Simulation summary

Experiment gives NbN (phase not stated) an electron–phonon coupling constant of 0.95 (femtosecond pump-probe reflectivity). δ′-NbN (space group #194) was studied in linear response in r2SCAN, where its λ_ep equals 0.18.

Within r²SCAN, TiOS (space group P213) is found to have a V/N of 13.2 Å³ per atom.

Within r2SCAN, quasi-harmonic to first order, the magnesium titanium nitride MgTi4N5 (space group #71) is found to have a mean linear thermal expansion coefficient at 300 K from r2SCAN of 7.9 10⁻⁶/K, an average linear thermal expansion coefficient from 300 to 1000 K calculated with r2SCAN of 9.68 10⁻⁶/K, a mode-averaged Grüneisen parameter at 300 K calculated with the r²SCAN functional of 1.91 and an isochoric temperature derivative of pressure at 300 K from r2SCAN of 6.15 MPa/K.

Within r²SCAN, Cs2GeTe4 (space group #62) is found to have a lattice thermal conductivity along the a axis at 300 K from the Boltzmann transport equation with r2SCAN of 0.23 W m-1 K-1, a b-axis lattice thermal conductivity at 300 K from the Boltzmann transport equation with r2SCAN of 0.47 W m-1 K-1, a phonon thermal conductivity along the c axis at 300 K from r2SCAN Boltzmann transport calculations of 0.31 W m-1 K-1, a mean free path above which phonons carry half of the heat at 300 K (Boltzmann transport, r²SCAN) of 9.0 nm, a κ_L (avg., isotopically pure, 300 K, r2SCAN-BTE) of 0.34 W m-1 K-1 and a four-phonon scattering fraction for heat-carrying modes at 300 K from the Boltzmann transport equation with r2SCAN of 11.1 %.

Within r²SCAN, the Ni-Rh compound Ni6Rh7 (space group #166) is found to have a magnetic moment per atom of 0.78 μB per atom.

Within r²SCAN, CdIn3AsTe4 (space group P1) is found to have an optical dielectric constant calculated with r2SCAN of 9.09.

Experiment gives SrCu2O2 (I41/amd) a band gap of 3.3 eV (tetragonal, direct). the strontium copper oxide SrCu2O2 (space group #141) was studied in HSE, where its calculated E_g^dir equals 3.19 eV.

Within r²SCAN, the (023) surface of BaSrDy4O8 (space group Pmc21) is found to have a specific surface energy of 1.18 J m-2.

Within r²SCAN, TaIBr4 (space group #2) is found to have a formation energy from the elements of -0.97 eV atom⁻¹.

ordered ZnSe0.8S0.2 (space group #82) (temperature: 900, carriers: holes, doping: 19) was studied in r²SCAN, where its AMSET hole mobility along the second-best axis at 900 K equals 7 cm²/(V s), its POP share of the total hole scattering rate at 900 K (pure crystal) equals 95 %, its inverse hole lifetime due to polar phonons in the impurity-free crystal at 900 K equals 254.2 per ps, its hole mobility at p = 10¹⁹ cm⁻³ and 900 K (AMSET) equals 7 cm²/(V s), its σ (p = 10¹⁹ cm⁻³, 900 K, AMSET) equals 11 S/cm and its (S²σ)_max for hole doping along the highest-PF axis (AMSET, T = 900 K) equals 15.9 μW/(cm K²).

Within r2SCAN with independent particles and HSE06's gap, at long wavelengths, the barium calcium niobium oxide Ba3CaNb2O9 (space group #164) (gap: HSE06, wavelength: 589, thickness: 500) is found to have a static refractive index in the independent-particle approximation of 2.07 and a static birefringence Δn (IPA) of 0.027.

Within r2SCAN+rVV10, Cu2CdSiTeS3 (space group #8) is found to have a theoretical density of 4.90 g/cm^3, a decomposition energy (negative if stable) of 54 meV atom⁻¹ and an energy of cohesion of 3.75 eV atom⁻¹.

KSbO3 (space group R-3) was studied in r2SCANh, where its magnetic moment per atom equals 0.00 μB per atom.

The (105) surface plane of Ag-Zn-Al compound Ag5Zn4Al (space group #123) was studied in r²SCAN, where its workfunction equals 4.62 eV.

Within r²SCAN, the (011) surface plane of potassium terbium chloride K3TbCl6 (space group #14) is found to have a specific surface energy of 0.22 J m-2.

Ag2MgSiTe4 (space group #121) was studied in r²SCAN, where its theoretical density equals 5.16 g/cm^3, its decomposition energy (negative if stable) equals 18 meV atom⁻¹ and its energy of cohesion equals 2.98 eV atom⁻¹.

Within r²SCAN, the hafnium niobium indium carbide HfNbInC (space group #187) is found to have a magnetic moment per atom of 0.00 μB per atom.

Experimentally, Mg6Pd (F-43m) has a formation enthalpy of -192 kJ/mol (powder, 298 K, solution calorimetry in liquid tin). Within r²SCAN, the Mg-Pd compound Mg6Pd (space group #63) is found to have a formation energy from the elements of -0.24 eV atom⁻¹.

the calcium bismuth oxide Ca3Bi4O12 (space group #229) was studied in G₀W₀@r2SCAN, where its G0W0 band narrowing at the Fermi level (r2SCAN starting point) equals -8 %, its occupied bandwidth from G₀W₀ on top of r²SCAN equals 13.49 eV and its G0W0 quasiparticle weight at the Fermi level (r2SCAN starting point) equals 0.676.

AgSnF6 (space group P-1) was studied in r²SCAN, where its bulk modulus K equals 23 GPa.

the yttrium nickel germanide Y2NiGe6 (space group #64) (wavelength: 633, thickness: 10) was studied in r2SCAN, for the best-conducting or the mean polarisation (remark: above a zero of ε1 at 0.71 eV that is too damped to count), where its first plasmon energy E_p (best-conducting or mean polarisation) equals 16.35 eV.

NiTaO3 (space group P-1) was studied in Boltzmann equation in r2SCAN+U (remark: without scattering by spins), where its κ_L,max/κ_L,min at 300 K from the r²SCAN+U phonon BTE equals 1.24, its r2SCAN+U BTE phonon thermal conductivity κ_ph in the direction of poorest heat conduction at 300 K equals 7.97 W m-1 K-1 and its average lattice thermal conductivity at 300 K from the Boltzmann transport equation with r2SCAN+U equals 8.98 W m-1 K-1.

In experiments on Sr2V2O7 (P-1), the band gap is 2.97 eV (powder, UV-visible absorption edge). triclinic Sr2V2O7 was studied in HSE, where its calculated energy band gap equals 5.06 eV.

The (114) surface of Ta5Ge3 (space group I4/mcm) was studied in r²SCAN, where its specific surface energy equals 2.25 J m-2.